{"compound": "lead oxide (PbO)", "space_group": "Pmn2_1, #31", "measured": "PbO (red, P4/nmm): density = 9350 kg/m³ (298 K)", "method": "rev-vdW-DF2", "mass density [g cm⁻³]": 9.717, "mean nearest-neighbour distance [angstrom]": 2.250, "a-axis lattice constant [angstrom]": 3.528, "lattice constant b [angstrom]": 6.056, "mean bond length between the Pb site and its 3 nearest neighbours [angstrom]": 2.358}
{"compound": "intermetallic RuAg", "space_group": "P4/mmm, #123", "method": "PBEsol", "mass density [g cm⁻³]": 11.61, "mean nearest-neighbour distance [angstrom]": 2.616, "a-axis lattice constant [angstrom]": 2.616, "c lattice constant [angstrom]": 4.367, "mean bond length between the Ag site and its 12 nearest neighbours [angstrom]": 2.780}
{"compound": "Mg2SnSiN4", "space_group": "I-42m", "method": "PBEsol", "mass density [g cm⁻³]": 4.316, "mean nearest-neighbour distance [angstrom]": 1.884}
{"compound": "Sr2HfTiO6", "space_group": "P4/mbm", "method": "PBEsol", "mass density [g cm⁻³]": 6.519, "mean nearest-neighbour distance [angstrom]": 2.111, "a-axis lattice constant [angstrom]": 5.612, "c lattice constant [angstrom]": 8.048}
{"compound": "magnesium zinc oxide (MgZnO2)", "space_group": "P3m1, #156", "method": "PBE", "mass density [g cm⁻³]": 4.122, "mean nearest-neighbour distance [angstrom]": 1.995, "a-axis lattice constant [angstrom]": 3.298, "c lattice constant [angstrom]": 5.204, "shortest Zn nearest-neighbor distance [angstrom]": 2.005}
{"compound": "hafnium zirconium titanium sulfide (HfZr2TiS8)", "space_group": "P-42m, #111", "method": "PBE", "mass density [g cm⁻³]": 4.565, "mean nearest-neighbour distance [angstrom]": 2.457, "a-axis lattice constant [angstrom]": 6.270, "c lattice constant [angstrom]": 6.155, "mean first-shell distance ⟨R⟩ for the S site [angstrom]": 2.520}
{"compound": "Ca2TiMoO6", "space_group": "I4/m", "method": "PBE", "mass density [g cm⁻³]": 4.497, "mean nearest-neighbour distance [angstrom]": 2.077, "a-axis lattice constant [angstrom]": 5.467, "c lattice constant [angstrom]": 7.906, "mean bond length between the Ca site and its 12 nearest neighbours [angstrom]": 2.766}
{"compound": "barium strontium lead oxide (BaSrPb2O6)", "space_group": "P4/mmm, #123", "method": "PBE", "mass density [g cm⁻³]": 7.551, "mean nearest-neighbour distance [angstrom]": 2.332, "a-axis lattice constant [angstrom]": 4.324, "c lattice constant [angstrom]": 8.647, "mean bond length between the Pb site and its 6 nearest neighbours [angstrom]": 2.162}
{"compound": "intermetallic KRbAu2", "space_group": "Fm-3m, #225", "method": "PBE", "mass density [g cm⁻³]": 6.190, "mean nearest-neighbour distance [angstrom]": 3.561, "a-axis lattice constant [angstrom]": 8.225, "mean bond length between the K site and its 8 nearest neighbours [angstrom]": 3.561}
{"compound": "indium gallium aluminum antimonide (InGa2AlSb4)", "space_group": "P1, #1", "system": "P1 ordering, 60% unlike pairs", "method": "PBE", "mass density [g cm⁻³]": 5.036, "mean nearest-neighbour distance [angstrom]": 2.713, "a-axis lattice constant [angstrom]": 7.735, "lattice constant b [angstrom]": 8.955, "c lattice constant [angstrom]": 8.956}
{"compound": "intermetallic TaPt3", "space_group": "Pm-3m, #221", "method": "PBEsol", "mass density [g cm⁻³]": 20.63, "mean nearest-neighbour distance [angstrom]": 2.794, "a-axis lattice constant [angstrom]": 3.951, "mean bond length between the Ta site and its 12 nearest neighbours [angstrom]": 2.794}
{"compound": "hcp Au", "space_group": "P63/mmc", "measured": "a = 2.9, c = 4.88 Å (diffraction); Au (fc cubic, Fm-3m): density = 19.3 g/cm³ (293 K)", "method": "r²SCAN", "mass density [g cm⁻³]": 18.56, "a-axis lattice constant [angstrom]": 2.901, "c lattice constant [angstrom]": 4.837, "mean bond length between the Au site and its 12 nearest neighbours [angstrom]": 2.921}
{"compound": "lithium scandium tantalum sulfide (LiScTaS4)", "space_group": "P2/m, #10", "method": "PBEsol", "mass density [g cm⁻³]": 4.656, "mean nearest-neighbour distance [angstrom]": 2.479, "a-axis lattice constant [angstrom]": 6.078, "lattice constant b [angstrom]": 3.472, "c lattice constant [angstrom]": 6.365, "conventional unit cell angle β [degrees]": 106.5}
{"compound": "intermetallic NbVCo3Cu3", "space_group": "P-4m2, #115", "method": "PBEsol", "mass density [g cm⁻³]": 9.040, "mean nearest-neighbour distance [angstrom]": 2.517, "a-axis lattice constant [angstrom]": 3.583, "c lattice constant [angstrom]": 7.315, "mean bond length between the V site and its 12 nearest neighbours [angstrom]": 2.521}
{"compound": "titanium nitride (TiN)", "space_group": "P-6m2, #187", "measured": "TiN (face-centred cubic, Fm-3m): density = 5.43 g/cm³", "method": "PBEsol", "mass density [g cm⁻³]": 5.376, "mean nearest-neighbour distance [angstrom]": 2.130, "a-axis lattice constant [angstrom]": 2.872, "c lattice constant [angstrom]": 2.675, "shortest Ti nearest-neighbor distance [angstrom]": 2.130}
{"compound": "Ge2HfTiO6", "space_group": "P4/mmm", "method": "PBEsol", "mass density [g cm⁻³]": 6.269, "mean nearest-neighbour distance [angstrom]": 2.093, "a-axis lattice constant [angstrom]": 3.973, "c lattice constant [angstrom]": 7.847, "mean bond length between the Ge site and its 12 nearest neighbours [angstrom]": 2.799}